Simulation summary

Mg2Zn2Si4P3N5 [P1, #1] by SevenNet-l3i5 (machine-learned potential) → volume 13.9 Å³/atom
Fe2GeS2Se [Pc, #7] by DFT (PBEsol) → volume 14.2 Å³/atom
titanium dioxide [P3221, #154] by Buckingham (force field) → volume 21.4 Å³/atom [expt.: TiO2 (P42/mnm): volume 10.38 Å³/atom (diffraction)]
MgZnO2 [Pmmn] by DFT (PBEsol) → volume 9.5 Å³/atom
BiSbS3 [Cm] by r2SCAN+D3(BJ) → volume 25.6 Å³/atom
Na2BrCl [P4/mmm, #123] by PET-OMAD-S (machine-learned potential) → volume 24.2 Å³/atom
rutile magnesium fluoride [P42/mnm, #136] by DFT (PBEsol) → volume 11.0 Å³/atom [expt.: volume 10.73 Å³/atom (diffraction)]
CaY2Te2Se2 [P2/m, #10] by DFT (PBEsol) → volume 30.5 Å³/atom
HfZrS4 [C2/m, #12] by r2SCAN+D3(BJ) → volume 22.4 Å³/atom
monoclinic InSe [C2/m] by PBE+D3(BJ) → volume 25.8 Å³/atom
LiMg2Mn3O8 [R3m] by MACE-MPA-0 (machine-learned potential) → volume 10.6 Å³/atom
Y3NbO7 [Cmcm, #63] by DFT (PBE) → volume 13.3 Å³/atom